* Ta(N(CH3)2)(NH3) adsorbed on N-terminated ε-TaN(10-11): r²SCAN+rVV10//rev-vdW-DF2 (remark: the same calculation in rev-vdW-DF2 missed its lab check) ΔE_form (ref. Ta(s), CH4(g), NH3(g), H2(g)) -0.07 eV
* interstitial H in amorphous In-Ga-O with an In/Ga atomic ratio of 1/5, q = -1, hydroxyl with O–Ga = 1.86 Å and O–In = 2.11 Å, next O at 2.83 Å from H: r2SCAN (remark: a learned potential made the glass; this method's wavenumbers just missed their lab check) harmonic O-H stretching frequency 2965 cm^-1, O–H bond distance 1.001 Å, H Bader charge 0.52 e
* gaseous CoOCl, name: chlorooxocobalt: ωB97M-V//ωB97X-D3(BJ) ground state multiplicity M 5
* the aqueous conversion of [Zn(C7H6N2)(OH)(H2O)2]⁺ (tetrahedral, singlet, ligand bound by 1 ring N, protonated at ring N) to [Zn(C7H5N2)(H2O)5]⁺ (octahedral, singlet, ligand bound by 1 ring N), balanced by liquid water; ligand, in any protonation state: benzimidazole: PBE0-D3(BJ)/SMD//B3LYP-D4 with no outer waters (remark: not checked against measurements) standard Gibbs free energy change at 25 °C 26.6 kJ mol⁻¹
* Si vacancy on Si-terminated fluorite NiSi2(311), ideal bulk truncation, energetically most favorable termination: PBEsol + transition-state theory with r²SCAN vibrations (remark: the same calculation in r2SCAN missed its lab check on pure metals' adatoms; a lower form of the defect may exist; this ideal face wouldn't be stable in equilibrium) log10 of the defect diffusion coefficient in cm²/s at 300 °C perpendicular to [0-11] -12.6
* amorphous InGaZnO4 of low density (5.24 g/cm³), O atom (bonded to 1 In, 1 Ga and 1 Zn; 2.96 Å from the defect) at an O vacancy (charge +2; the missing O was bonded to 3 In and 1 Zn; nearest metals In at 2.4 Å, In at 2.6 Å, Zn at 2.8 Å, In at 3.2 Å and Zn at 3.3 Å): r2SCAN (remark: such values missed their lab check; a learned potential made the glass; includes a lasting rearrangement of the glass) NQCC C_Q for ¹⁷O 4.92 MHz, electric field gradient asymmetry parameter 0.27
* L12 TaRh3 (Pm-3m): PBEsol a 3.8467 Å [experiment: a = 3.86 Å (diffraction)]
* diamond cubic Si (Fd-3m), Ag on Si's site, charge 0, spin 1/2, about Cs symmetry, nucleus: Si with 3 Si at 2.33 to 2.35 Å and 1 Ag at 2.47 Å, with the most spin, mean of 2 alike: PBEsol on HSE06 geometries (remark: not the lowest state that a search found; not HSE06's ground state; may be spin-contaminated; sensitive to the k-mesh; rough, as it's sensitive to the k-mesh; the isotropic part lacks core polarization) A_iso(²⁹Si) -80.7 MHz, silicon-29 dipolar hyperfine coupling constant (A∥ − A_iso)/2 -23.2 MHz
* reaction Ir(cod)Cp(g) → Ir(s) + 35/4 C(s) + 17/4 CH4(g), cod: 1,5-cyclooctadiene: optB88-vdW//rev-vdW-DF2 (remark: this method missed its lab check, putting depositions too far uphill) ΔE_rxn (electronic) -5.90 eV, Gibbs free energy change at 200 °C for gaseous reactants and products each at 1 bar -8.20 eV, Gibbs free energy change at 300 °C for gaseous reactants and products each at 1 bar -8.63 eV, Gibbs free energy change at 400 °C for gaseous reactants and products each at 1 bar -9.05 eV
* borophosphosilicate glass with a 3:2:14 molar ratio of boron to phosphorus to silicon (model composition Si28B6P4O75), one CO2 molecule, TS at the diffusion bottleneck of one supercell, ring containing 4 Si, 1 B, 2 P and 7 O, centred 1.7 Å from the nearest atom of the undistorted network, closest approach C···O 2.40 Å: r²SCAN+rVV10 (remark: the glass is a bond-switching model) rigid-host harmonic frequency ω of guest mode 7 (in descending order of frequency) 210 cm^-1, rigid-host harmonic frequency ω of guest mode 8 (in descending order of frequency) 170 cm^-1
* AlF adsorbed on the Al/Ni-terminated NiAl(110) surface: detailed balance with unit sticking on rev-vdW-DF2 (remark: this method missed its lab check on binding energies) lg(k_des/s⁻¹) at T = 200 °C -6.6, lg(k_des/s⁻¹) at T = 300 °C -2.7, lg(k_des/s⁻¹) at T = 400 °C 0.0
* pristine TiN(100), C atom (bonded to 2 C and O, and to Ti of the surface) of intact adsorbed acetylacetone (enol), adsorbed at a surface density of 0.86 × 10¹⁴ per cm²: r²SCAN ΔSCF on r²SCAN+rVV10 geometries (remark: its lab check passed, but had no case like this) C 1s core-level binding energy relative to E_F (calibrated against one experimental peak) 285.32 eV
* β-Si3N4(0001) with 6.0 NH2/nm² and 6.0 NH/nm², band of the antisymmetric N-H stretch of weakly hydrogen-bonded NH2 bonded to Si (3 modes per cell) at the reacting site before the step N-H* + HfCp(NMe2)3 → N-Hf(C5H5)(NMe2)2* + HNMe2, lateral cell size 1.5 nm²: PBEsol (remark: not checked against measurements; rough, from few k-points) IR intensity per cell summed over both in-plane directions 110 km/mol
* gallium zinc oxide (amorphous, 1 Ga per 5 Zn), O vacancy holding one H (charge 0; as H on metal; the missing O was bonded to 4 Zn; nearest metals Zn at 1.8 Å, Zn at 1.8 Å, Zn at 2.2 Å, Zn at 2.7 Å and Zn at 3.3 Å): HSE06 (remark: not checked against measurements; a learned potential made the glass; it may ionize in a larger cell) energy measured from the midpoint of the two neighbouring charge states' energies (never thermodynamically stable if positive) 1.06 eV
* tin incorporated at one Si lattice site 3.1 Å beneath the PtSi(011) surface (Si-terminated), lattice constants ordered b < a < c: BEEF-vdW on rescaled rev-vdW-DF2 geometries (remark: the same calculation in rev-vdW-DF2 missed its lab check on pure metals) E_sub (Sn replacing Si, solid α-Sn and solid Si references) 0.89 eV, ΔE_seg (this site minus the equivalent site at 5.1 Å depth) -0.04 eV
* first intermediate in the cleavage of the Ge–Sn bond of the GeSn cluster model GeF3-SnH3 by OH⁻ in water, 3 further explicit waters, etchant at 1 mol/L, associative path; at this point: adduct: B3LYP-D4/C-PCM Ge–Sn_LG distance (LG: leaving group) 2.620 Å, Ge-O bond length (entering group) 1.819 Å, bond angle between the newly attached and departing groups 129 deg
* OH-terminated a-WO3 (4.1 OH/nm²) as a model for tungsten native oxide, reaction Ru(dmbd)(CO)3 → Ru(dmbd)(CO)2* + CO (Ru(dmbd)(CO)3 = tricarbonyl(2,3-dimethylbutadiene)ruthenium), lateral cell area: 1.46 nm²: r²SCAN+rVV10 (remark: this method missed its lab check on barriers; a lower path may exist; one patch of a glass that a learned potential made) activation barrier from the adsorbed state 1.60 eV, energy of the transition state with respect to the separated reactants 0.76 eV
* a-Ga2O3, O atom (bonded to 3 Ga; 2.66 Å from the defect) (the higher in coupling of 2 such) at an O vacancy holding one H (charge +1; as H on metal; the missing O was bonded to 3 Ga; nearest metals Ga at 1.7 Å, Ga at 1.9 Å, Ga at 2.5 Å, Ga at 3.1 Å and Ga at 3.5 Å): HSE06 on r²SCAN geometries (remark: such values missed their lab check; a learned potential made the glass) NQCC C_Q for ¹⁷O 4.87 MHz
* HfCl4 on GaN(0001) where there are three F to every four outermost Ga atoms, not dissociated, surface concentration 0.95E14 cm-2: RPBE-D3//r²SCAN+rVV10 (remark: not checked against measurements; the slab has an unscreened polarization field; a bond of the surface opens) binding energy to the surface (negative if bound) -2.28 eV
* diffusion of the Si self-interstitial along the (101) twin boundary in MnP-type NiSi: PBEsol (remark: not checked against measurements; a path might leave an antisite behind; the defect's lowest form includes an antisite, and might come apart) lowest-direction migration energy relative to bulk -0.93 eV, migration barrier in the easiest direction minus the bulk's, plus the segregation energy -3.95 eV
* CuAu-I GaAlAs2, ruthenium substituting for aluminum (Ru_Al), chemically ordered alloy: r2SCAN closest ruthenium–arsenic distance, charge state +1 2.37 Å, ruthenium displacement from the lattice site in the +1 charge state 0.04 Å, closest ruthenium–arsenic distance, charge state 0 2.39 Å, ruthenium displacement from the lattice site in the 0 charge state 0.07 Å, closest ruthenium–arsenic distance, charge state -2 2.42 Å, ruthenium displacement from the lattice site in the -2 charge state 0.00 Å
* In-Ga-Zn oxide (amorphous, 3:1:1 metal atomic ratio), In atom (with a share of the trapped electrons; neighbours O at 2.15, 2.15 and 2.38 Å; nearest metal In at 3.22 Å; 2.46 Å from the defect) at an O vacancy holding one H (charge -1; as H on metal; the missing O was bonded to 2 In and 1 Ga; nearest metals Ga at 1.9 Å, In at 2.2 Å, In at 2.5 Å, In at 3.5 Å and In at 3.7 Å): LAK ΔSCF on r²SCAN geometries (remark: not checked against measurements; a learned potential made the glass; it may ionize in a larger cell; metals trap two of the electrons, and in HSE06 such forms are almost never as stable as charge +1; without the cell's charged background, about 0.2 eV higher per unit of positive charge) XPS chemical shift ΔE_b of the In 3d level relative to its mean in the defect-free film -0.98 eV
* reaction H2* + Cl* → HCl* + H* on Rh(111): RPBE//rev-vdW-DF2 (remark: only an estimate, as no saddle converged) reaction barrier referenced to the separately adsorbed reactants 1.15 eV
* the aqueous equilibrium [MoF5(H2O)]²⁻ + F⁻ ⇌ [MoF6]³⁻ + H2O: ωB97M-V/SMD//B3LYP-D4 with 12 explicit outer waters (remark: this method missed its lab check; the method's mean absolute error on like measurements is 1.8 log units) log10 of the association constant at 25 °C -0.7, standard Gibbs free energy change for the reaction at 25 °C 4.2 kJ mol⁻¹